DFT results

1. V₆PtPd (P4/mmm), +1% biaxial strain in the (001) plane: MACE-MPA-0 (machine-learned potential) E(ε) − E(0) 1.224 meV atom⁻¹, mean biaxial stress (tension positive) 1.410 GPa
2. MgZnO₂ (R3m), -1.2% biaxial strain in the (0001) plane: r²SCAN+D3(BJ)-ATM (remark: doubtful) directional harmonic mean hole mass ⟨1/m_h*⟩⁻¹ 0.850 m_e
3. Ti₂PtNiSi₄ (Pm): GGA-PBEsol mean density of states in a window of roughly ±0.2 eV centred on E_F 0.310 states/eV per atom
4. RuAl₂ (I4/mmm), at 15 GPa: PET-OMat-S (machine-learned potential) volume per atom 13 Å³ per atom
5. PdCuNiSn (Pmm2): PET-OMat-S (machine-learned potential) lowest q = 0 optical phonon frequency ν_opt (minus sign if imaginary) 79.12 cm-1
6. MgPb₃O₄ (I4mm), +2.25% biaxial strain in the (001) plane: rev-vdW-DF2 volume per atom 19 Å³ per atom
7. Mo2S3Te (P3m1), +1% uniaxial strain along [11-20]: rVV10 E(ε) − E(0) 1.028 meV atom⁻¹, applied uniaxial stress (σ > 0 for tension) 1.591 GPa
8. SrTiO₃ (P4mm), +0.8% biaxial strain in the (001) plane: MACE-MPA-0 (machine-learned potential) volume per atom 12 Å³ per atom [expt.: unstrained SrTiO3 (Pm-3m): volume 11.85 Å³/atom (diffraction)]
9. SrCoOS (Pmmm), at 6 GPa: GGA-PBE first-shell S bond distance (max.) 2.195 Å, relative change in volume ΔV/V_0 -7.857 %
10. K₂NbBiO₆ (Fm-3m): MACE-MPA-0 (machine-learned potential) (remark: without LO-TO splitting) highest-frequency Γ mode without LO–TO splitting 746 cm-1
11. GeZrO₄ (Pmmn): GGA-PBE conduction-band effective mass 0.27 m_e
12. InGaO3 (Cm), -3% biaxial strain in the (100) plane: GGA-PBE volume per atom 12 Å³ per atom [expt.: unstrained InGaO3 (P63/mmc): volume 11.42 Å³/atom (diffraction)]
13. zinc-blende CuI, -2.25% biaxial strain in the (111) plane: LDA conduction-band effective mass 0.14 m_e [expt.: unstrained CuI (γ, zincblende, F-43m): electron mass 0.3 m_e]
14. YSc₄N₅ (R-3m): GGA-PBEsol formation energy from the elements -2.0 eV/atom
15. monoclinic NaOH, +1% biaxial strain in the (001) plane: GGA-PBE E(ε) − E(0) 0.601 meV atom⁻¹, mean biaxial stress (tension positive) 0.925 GPa
16. PtPbSeTe (P4/mmm): LDA (remark: doubtful: it includes the strain energy of another functional's geometry) formation energy from the elements -0.1 eV/atom